DFT results

Task: estimate the r2SCAN result for LiLaAs (lithium lanthanum arsenide) (P6$_3$/mmc).
Answer: mean atomic volume 22.4 Å³ per atom

Q: What does r2SCAN+D4 give for (CH4O)2(Br2) (P21/c)?
A: The magnetic moment per atom is 0.00 μB/atom.

Task: estimate the r2SCAN result for hexagonal NiMg$_2$.
Answer: mean atomic volume 16.7 Å³ per atom
Experiment gives NiMg2 (P6222) a volume of 17.17 Å³/atom (diffraction).

Q: What does r2SCAN give for YGa2 (P6/mmm)?
A: The G-modulus is 63 GPa and the elastic modulus (E) is 151 GPa.

Task: estimate the r2SCAN+rVV10 result for CuAgTl₂Te₂ (No. 31).
Answer: mean atomic volume 26.4 Å³ per atom

Task: estimate the r2SCAN+U+rVV10 result for Cr2P2O7 (C2/m).
Answer: ρ 3.63 g/cc and decomposition energy (negative if stable) 56 meV per atom

Task: estimate the r2SCAN result for LiPdO2 (C2/m).
Answer: ρ 6.07 g/cc, decomposition energy (negative if stable) 176 meV per atom and energy of cohesion 3.91 eV/atom

Q: What does r2SCAN give for Sr4Pt3Si5 (P-6m2)?
A: The mean atomic volume is 23.2 Å³ per atom.

Q: What does r2SCAN give for Sr5CaPb3 (Imm2)?
A: The calculated bandgap is 0.73 eV.

Task: estimate the PBE result for CsK$_2$ intermetallic (P6$_3$/mmc).
Answer: ρ 1.32 g/cc, decomposition energy (negative if stable) -2 meV per atom, energy of cohesion 0.82 eV/atom and N(E$_F$) 0.89 per eV per atom

Task: estimate the HSE06 result for stannite CZGeS.
Answer: calculated E$_g$^dir 1.64 eV
Measurements on it find a band gap of 2.25 eV (stannite, 300 K, direct).

Task: estimate the PBE result for La2FeRhO6 (P21/c).
Answer: calculated E$_g$^dir 0.60 eV

Task: estimate the r2SCAN+U result for Cs$_5$Co$_2$O$_8$ (C2/m).
Answer: calculated bandgap 0.81 eV

Q: What does r2SCAN give for Fe5Co3P4 (Pm)?
A: The mean atomic volume is 10.9 Å³ per atom.

Q: What does r2SCAN give for copper manganite (C2/c)?
A: The calculated E$_g$^dir is 0.41 eV.

Q: What does PBEsol+U give for lithium nickel dioxide (P2$_1$/c) (remark: without LO-TO splitting)?
A: The ω$_{max}$(Γ) is 585 1/cm.
Measurements on LiNiO2 (R-3m) find a highest zone-centre phonon of 545 cm⁻¹ (powder, Raman scattering).

Q: What does PBE+D3 give for NaCa$_2$ intermetallic (R$\bar{3}$m)?
A: The magnetic moment per atom is 0.00 μB/atom.

Q: What does r2SCAN+rVV10 give for Cs$_2$SrCaBi$_2$ intermetallic (P$\bar{4}$m2)?
A: The formation energy from the elements is -0.91 eV/atom.

Task: estimate the r2SCAN+U result for Li$_5$Ni$_2$F$_{12}$ (lithium nickel fluoride) (C2) (remark: the magnetic order is undecided).
Answer: magnetic moment per atom 0.05 μB/atom

Task: estimate the PBE result for SrMo$_6$S$_8$ (strontium molybdenum sulfide) (R$\bar{3}$).
Answer: calculated bandgap 0.00 eV

Task: estimate the r2SCAN result for PaN2 (C2/m).
Answer: mean atomic volume 13.4 Å³ per atom

Task: estimate the HSE06 result for Fe2Ge2O7 (C2/m).
Answer: calculated bandgap 3.78 eV

Q: What does r2SCAN give for SnNa$_2$TeO$_6$ (P2$_1$/c)?
A: The formation energy from the elements is -1.64 eV/atom.

Task: estimate the r2SCAN+D4 result for TiZr$_2$Se$_2$S$_4$ (P$\bar{3}$m1).
Answer: formation energy from the elements -1.63 eV/atom